DFT results

ScFe2GeC in Cmcm, No. 63 | HSE06 hybrid DFT (remark: doubtful) | atomic volume: 13.6 Å3/atom
ZnAl4As4Se in R3m, No. 160 | r2SCAN meta-GGA | atomic volume: 22.9 Å3/atom
MgLaAu2Zn2 intermetallic in P-3m1, No. 164 | r2SCAN meta-GGA | atomic volume: 20.5 Å3/atom
strontium gold germanide SrAu2Ge2 in Fmmm, No. 69 | r2SCAN meta-GGA | atomic volume: 21.4 Å3/atom; vs lab value: SrAu2Ge2 (I4/mmm): volume = 21.05 Å³/atom (diffraction)
La3Pt2Cu4 in C2/m | WC | atomic volume: 20.6 Å3/atom
ScNbAs in Fmmm | DFT (PBEsol) | atomic volume: 17.9 Å3/atom
In5PAs2Sb2 in I-4m2, No. 119 | PET-OMat-S (machine-learned potential) | atomic volume: 31.6 Å3/atom
Sn5SiGe8 in Cm, No. 8 | MACE-MPA-0 (machine-learned potential) | atomic volume: 26.9 Å3/atom
Co8Pt3 in C2/m | DFT (PBEsol) | atomic volume: 11.8 Å3/atom
strontium tungsten oxide SrW2O6 in C2/m, No. 12 | r2SCAN meta-GGA | atomic volume: 14.0 Å3/atom
YBiSe in P4/nmm | DFT (PBEsol) | atomic volume: 26.1 Å3/atom
Al2Ga3N3As2 in C2, No. 5 | DFT (PBEsol) | atomic volume: 14.7 Å3/atom
TaTiRu6 in Pmm2 | SevenNet-0 (machine-learned potential) | atomic volume: 14.6 Å3/atom
chalcopyrite ZnSiAs2 in I-42d, No. 122 | HSE06 hybrid DFT | atomic volume: 21.6 Å3/atom
Y3Cu2Zn4 intermetallic in C2/m, No. 12 | r2SCAN meta-GGA | atomic volume: 19.4 Å3/atom
Nb3Ru intermetallic in Cmcm, No. 63 | r2SCAN meta-GGA | atomic volume: 16.7 Å3/atom
lithium barium thorium sulfide Li2Ba2ThS5 in C2/m, No. 12 | DFT (PBEsol) | atomic volume: 24.1 Å3/atom
Ba4RhAu in P4/mmm | DFT (PBEsol) | atomic volume: 36.8 Å3/atom
nickel zinc arsenide NiZnAs in P4/nmm, No. 129 | SevenNet-l3i5 (machine-learned potential) | atomic volume: 14.8 Å3/atom
Ca4MgZn3 intermetallic in I4/mmm, No. 139 | MACE-MPA-0 (machine-learned potential) | atomic volume: 26.5 Å3/atom
In3AlN2P2 in Cm | DFT (PBEsol) | atomic volume: 18.8 Å3/atom
strontium palladium phosphide SrPdP in Amm2, No. 38 | vdW-DF2 | atomic volume: 24.0 Å3/atom
ZrPd2Al5 intermetallic in I4/mmm, No. 139 | MACE-MPA-0 (machine-learned potential) | atomic volume: 15.9 Å3/atom
Mg2Cd3Se2Te3 in Imm2, No. 44 | DFT (PBEsol) | atomic volume: 31.2 Å3/atom
Rb2GeClI2Br in Immm, No. 71 | r2SCAN meta-GGA | atomic volume: 38.0 Å3/atom
LaZnAsN in P63mc, No. 186 | r2SCAN meta-GGA | atomic volume: 20.5 Å3/atom
cesium magnesium tin sulfide Cs2MgSnS4 in I-42m, No. 121 | HSE06 hybrid DFT | atomic volume: 30.5 Å3/atom
Y10CdAg intermetallic in I4/mmm, No. 139 | vdW-DF3-opt1 | atomic volume: 28.6 Å3/atom
Mg2WPd9 intermetallic in P4/mmm, No. 123 | MACE-MPA-0 (machine-learned potential) | atomic volume: 15.6 Å3/atom
Mg4NiRhCo2Sb4 in I222, No. 23 | r2SCAN meta-GGA | atomic volume: 18.7 Å3/atom
terbium boride TbB12 in Fm-3m, No. 225 | DFT (PBEsol) | atomic volume: 7.9 Å3/atom
copper cobalt sulfide CuCoS2 in P21/m, No. 11 | SevenNet-0 (machine-learned potential) | atomic volume: 16.6 Å3/atom